Simulation summary

At the DFT-PBEsol level, NbN (space group Fm-3m) shows a volume of 10.5 Å³ per atom. Experiment gives it a volume of 10.50 Å³/atom (diffraction).
According to PBE+D3(BJ), Hg2TeO3 (space group Pma2) has a volume of 20.0 Å³ per atom. In experiments on Hg2TeO3 (Pma2), the volume is 19.69 Å³/atom (diffraction).